Cu2TiBr6 [R-3, rhombohedral] was studied in rVV10, where its formation energy equals -1.01 eV/atom.

Within r²SCAN+SOC, PtAl3 [P21/m, monoclinic] is found to have a volume of 15.4 Å³/atom.

monoclinic AlNbO4 was studied in HSEsol, where its computed smallest direct gap equals 5.308 eV.

Within PBEsol+SOC, MnNbAl [P63/mmc, hexagonal] (remark: doubtful) is found to have a density of states within about 0.2 eV of the Fermi level of 0.784 states/eV per atom.

HgWO4 [C2/c, monoclinic] was studied in r2SCAN, where its mean electronic relative permittivity equals 4.710 and its long-wavelength refractive index (mean over directions) equals 2.170.

Within HSE06+BSE, LiYCl4 [C2/m, monoclinic] (+2% uniaxial strain along [010]) is found to have a binding energy of the lowest direct exciton of 1.241 eV and a refractive index at 589 nm with excitons of 1.879.

Experimentally, N2 (Pa-3) has an optical gap of 8.5 eV (film, 6 K, VUV absorption). Within r²SCAN+D3(BJ), alpha-N [Pa-3, cubic] (at 4.5 GPa) is found to have a computed band gap of 7.17 eV.

Within r²SCANh, SrNiF6 [R-3m, rhombohedral] is found to have a computed band gap of 3.47 eV.

Within PET-OMAD-S (machine-learned potential), Ca4GeTe5 [I4, tetragonal] (remark: without LO-TO splitting) is found to have a highest zone-center phonon of 186 cm-1.

Within revTPSS, K2CdO2 [I4/mmm, tetragonal] (remark: doubtful: it includes the strain energy of another functional's geometry) is found to have a formation energy of -1.06 eV/atom.

Within PBEsol, Pt2Pd2Mg [Immm, orthorhombic] is found to have a volume of 14.9 Å³/atom.

Within PBEsol, WPt2In [P4/mmm, tetragonal] (remark: without LO-TO splitting) is found to have a highest zone-center phonon of 162 cm-1.

Within PBEsol+U, Ti3S [R-3c] is found to have a volume of 17.6 Å³/atom.

Within LAK, IrRu [I41/amd, tetragonal] is found to have a volume of 14.3 Å³/atom.

Ti3GaC [Pm-3m, cubic] was studied in PBEsol, where its highest zone-centre vibration of the computed cell equals 723.1 cm⁻¹, its Poisson's ratio (Hill average) equals 0.237, its longitudinal speed of sound in a polycrystal equals 7.579 km/s, its transverse speed of sound in a polycrystal equals 4.450 km/s and its elastic Debye temperature equals 609.9 K.

TaNb2Rh3 [P4/mmm] was studied in r2SCAN (remark: without LO-TO splitting), where its highest zone-center phonon equals 217 cm-1.